Computed values

Calculations on PdCuO3 [#65] with HSE06 hybrid DFT yield a calculated band-gap energy of 1.29 eV.
With HSE06 hybrid DFT, we obtain for CrCo3Cs2F12 [#166] a calculated band-gap energy of 0.00 eV.
Calculations on CaS2 [#140] with HSE06 hybrid DFT yield a calculated band-gap energy of 2.13 eV.
With HSE06 hybrid DFT, we obtain for PtFrIO6 [#149] a calculated band-gap energy of 3.80 eV.
With r2SCAN meta-GGA, we obtain for Ca2Au5Si2 [P4/mmm] a calculated band-gap energy of 0.00 eV.
With HSE06 hybrid DFT, we obtain for PdNiSr2P2 [#187] a calculated band-gap energy of 0.00 eV.
Calculations on C10H16Cl2N4 [#15] with HSE06 hybrid DFT yield a calculated band-gap energy of 5.63 eV.
Calculations on BaGe2Te4 [#87] with HSE06 hybrid DFT yield a calculated band-gap energy of 0.00 eV.
With HSE06 hybrid DFT, we obtain for C10H9NO5S [#2] a calculated band-gap energy of 4.72 eV.
With r2SCAN meta-GGA, we obtain for TaRuRhIr [Pmmm] a calculated band-gap energy of 0.00 eV.
Calculations on Np3MnNa4N8 [#2] with r2SCAN meta-GGA yield a calculated band-gap energy of 0.30 eV.
With GW (G0W0 from r²SCAN), we obtain for rhombohedral perovskite AlLaO3 a calculated band-gap energy of 6.05 eV. When it is measured, the band gap is 5.6 eV (single crystal, optical measurement).